Calculated properties

- HfZrCu<sub>2</sub>Ga<sub>2</sub> in P-3m1: GGA-PBEsol calculated band gap 0.00 eV
- BaSbO<sub>3</sub> in C2/m, uniaxial strain ∥ [001]: +0.75%: HSE (remark: doubtful: the k-points may have missed a band edge, or a crossing of bands) calculated band gap 1.57 eV; vs experimental value: unstrained BaSbO3 (breathing-distorted cubic perovskite, Fm-3m): smallest direct gap 2.54 eV (powder, 300 K, diffuse reflectance spectroscopy)
- stannite Cu<sub>2</sub>HgGeS<sub>4</sub>, +2% (100) biaxial strain: HSE12+SOC calculated band gap 1.56 eV; vs experimental value: unstrained Cu2HgGeS4 (high-temperature orthorhombic, Pmn21): band gap 1.6 eV
- Ni<sub>3</sub>P in I-4: r²SCAN calculated band gap 0.00 eV; vs experimental value: band gap 0 eV (a metal, no gap)